Computed values

According to HISS, tetragonal MoNiAl2 (space group P4/mmm) has a bulk modulus of 187 GPa.
At the DFT-PBEsol level, cubic LiNbRhTl (space group F-43m) (remark: doubtful) shows a mean electronic relative permittivity of 27.36 and a long-wavelength refractive index (mean over directions) of 5.230.
At the MACE-MPA-0+D3(BJ) (machine-learned potential) level, rhombohedral In5GaNP4As (space group R3) shows a volume of 23.1 Å³/atom.
At the DD-RSH-CAM level, monoclinic SrPb5Te6 (space group C2/m) (+4.5% biaxial (010) strain at constant perpendicular cell length) shows a computed band gap of 1.49 eV.
At the SOGGA level, orthorhombic GaB3N2As2 (space group Imm2) (remark: doubtful: it includes the strain energy of another functional's geometry) shows an energy of formation of 0.20 eV/atom.
At the EAM (force field) level, cubic Pd7Cu (space group Fm-3m) (remark: without LO-TO splitting) shows a top optical phonon of 224 cm-1.
At the rSCAN level, MnRhPtZn (space group F-43m) (remark: doubtful: it includes the strain energy of another functional's geometry) shows an energy of formation of -0.59 eV/atom.
At the DFT-r2SCAN level, NbAgAu3 (space group Cm) shows a density of states within about 0.4 eV of the Fermi level of 0.707 states/eV per atom, a highest zone-centre vibration of the computed cell of 171.0 cm⁻¹ and an energy of mixing from NbAu4 and NbAg4 in the I4/m structure of -42.70 meV/atom.
According to DFT-PBEsol, RbLiZnF6 (space group P312) (on the lattice of RbLiHgF6) (remark: without LO-TO splitting) has a top optical phonon of 444 cm-1.
According to DFT-r2SCAN, tetragonal LaNi4Zn2 (space group I4/mmm) has a resistivity from phonons at 300 K (in the basal plane) of 23.34 μΩ cm, a resistivity from phonons at 300 K (along c) of 53.50 μΩ cm, an electron-phonon coupling constant λ of 0.348 and an electrons' mean free path at 300 K of 5.013 nm.
At the DFT-PBEsol level, anti-CdI2-type Ti2O (uniaxially strained by +1% along [1-100]) shows a lowest optical phonon at the zone centre (negative if imaginary) of 158.2 cm⁻¹.
At the DFT-PBEsol level, hexagonal Hf2PbN (space group P6_3/mmc) shows an elastic constant C33 of 231.4 GPa, an elastic constant C44 of 72.08 GPa, a Poisson's ratio (Hill average) of 0.302, a longitudinal speed of sound in a polycrystal of 4.118 km/s, a transverse speed of sound in a polycrystal of 2.195 km/s and an elastic Debye temperature of 284.5 K.
According to DFT-PBEsol, trigonal TaV4CN4 (space group P3m1) has a bulk modulus of 342 GPa.
At the DFT-r2SCAN level, Zr4CuAg (space group P4/mmm) shows a resistivity times mean free path, ρλ (along c) of 30.62 10⁻¹⁶ Ω m².
According to DFT-HSE06, orthorhombic TaW2Cr (space group Imm2) (remark: without LO-TO splitting) has a top optical phonon of 317 cm-1.
At the SevenNet-0 (machine-learned potential) level, D019 MoCo3 (space group P6_3/mmc) shows a volume of 11.6 Å³/atom. In experiments on MoCo3 (P63/mmc), the volume is 11.69 Å³/atom (diffraction).